With SG4, we obtain for GaAl3P2Bi2 (space group R3m) (ε_biax = -0.75% in the (0001) plane) an atomic volume of 25.1 Å^3/atom.
Calculations on ZnSiN2 (space group R-3m) (uniaxial strain ∥ [0001]: +0.5%) with r2SCAN meta-GGA yield an atomic volume of 8.6 Å^3/atom.
Calculations on Sc2GeSe (space group R-3m) with HISS yield an atomic volume of 20.9 Å^3/atom.
Calculations on SnSe2 (space group R-3m) (P = 4.5 GPa) with vdW-DF3-opt1 yield an atomic volume of 23.5 Å^3/atom. When SnSe2 (P-3m1) at ambient pressure is measured, the volume is 25.64 Å³/atom (diffraction).
Calculations on Zr3Sb (space group Pm-3m) with PET-OMat-S (machine-learned potential) yield an atomic volume of 22.1 Å^3/atom.
With PET-OMAD-S (machine-learned potential), we obtain for AlB2N3 (space group Imm2) (uniaxial strain ∥ [010]: -1.5%) an atomic volume of 7.2 Å^3/atom.
With r2SCAN meta-GGA, we obtain for Sn3Ge2 (space group R3m) an atomic volume of 30.2 Å^3/atom.
Calculations on Ti4TaV3Mn2 (space group Amm2) (uniaxial strain ∥ [100]: +1%) with HSE06 hybrid DFT yield an atomic volume of 14.6 Å^3/atom.
Calculations on RhNi7 (space group Fm-3m) with DFT (PBEsol) yield an atomic volume of 10.9 Å^3/atom.
Calculations on Zr3N4 (space group R-3m) (ε_biax = +1.6% in the (0001) plane) with DFT-LDA yield an atomic volume of 12.1 Å^3/atom. As measured, unstrained Zr3N4 (I-43d) has a volume of 10.94 Å³/atom (diffraction).
With PET-OMAD-S (machine-learned potential), we obtain for Nb4VZn (space group Amm2) an atomic volume of 16.2 Å^3/atom.
With CHGNet 0.3.0 (machine-learned potential), we obtain for Ga3InN4 (space group R3m) an atomic volume of 12.7 Å^3/atom.
With DFT (PBEsol), we obtain for Zr2Si (space group I4/mcm) an atomic volume of 18.8 Å^3/atom. When it is measured, the volume is 19.39 Å³/atom (diffraction).
With PBEsol+U, we obtain for BaLaV2O5 (space group P4/mmm) an atomic volume of 13.6 Å^3/atom.
With vdW-DF-cx, we obtain for V2AlC MAX phase (space group P6_3/mmc) (ε_biax = -0.5% in the (10-10) plane) an atomic volume of 11.7 Å^3/atom.
With HSE06 hybrid DFT, we obtain for TaPd5 (space group Cmmm) (ε_biax = +0.8% in the (010) plane) an atomic volume of 15.2 Å^3/atom.
Calculations on CaMg5Sb4 (space group P-3m1) with r2SCAN meta-GGA yield an atomic volume of 27.4 Å^3/atom.
With HSE06 hybrid DFT, we obtain for In2CO (space group I-42d) an atomic volume of 16.3 Å^3/atom.
With r2SCAN meta-GGA, we obtain for SrZnO2 (space group Cmcm) an atomic volume of 13.8 Å^3/atom. When SrZnO2 (Pnma) is measured, the volume is 13.90 Å³/atom (diffraction).
Calculations on CaTlSbBr2F4 (space group C2) with PET-MAD-S 1.6 (machine-learned potential) yield an atomic volume of 24.6 Å^3/atom.
With HSE06 hybrid DFT, we obtain for SrCaMgGa (space group F-43m) an atomic volume of 29.9 Å^3/atom.
Calculations on CaRhP (space group P6_3/mmc) with MS-B86bl yield an atomic volume of 19.9 Å^3/atom.
Calculations on CdZn3Se3Te (space group R3m) with r2SCAN meta-GGA yield an atomic volume of 25.6 Å^3/atom.
Calculations on Cu2InGaSe4 (space group I-4) with r2SCAN+D4 yield an atomic volume of 24.5 Å^3/atom.
With PET-MAD-S 1.6 (machine-learned potential), we obtain for chalcostibite CuSbS2 (space group Pnma) (uniaxial strain ∥ [100]: -1.5%) an atomic volume of 20.7 Å^3/atom. In the lab, unstrained CuSbS2 (Pnma) shows a volume of 20.69 Å³/atom (diffraction).
With r2SCAN meta-GGA, we obtain for rock-salt InN (ε_biax = -2.4% in the (110) plane) an atomic volume of 12.2 Å^3/atom. As measured, unstrained InN (P63mc) has a volume of 15.39 Å³/atom (diffraction).
Calculations on Ti2AgZnGa2 (space group P-6m2) (P = 12 GPa) with r2SCAN+SOC yield an atomic volume of 14.5 Å^3/atom.
With revTPSS, we obtain for HfRhCuSi2 (space group I-4m2) an atomic volume of 14.3 Å^3/atom.
With DFT (PBEsol), we obtain for TiW (space group Fd-3m) an atomic volume of 15.7 Å^3/atom.
Calculations on NbO-type WN (ε_biax = -2% in the (001) plane) with LAK yield an atomic volume of 11.4 Å^3/atom. In experiments on unstrained WN (P-6m2), the volume is 10.23 Å³/atom (diffraction).
With PET-OMAD-S (machine-learned potential), we obtain for BeZnSe2 (space group I-42d) an atomic volume of 19.4 Å^3/atom.
Calculations on Si6CSn2Ge3 (space group C2) with r2SCAN meta-GGA yield an atomic volume of 20.7 Å^3/atom.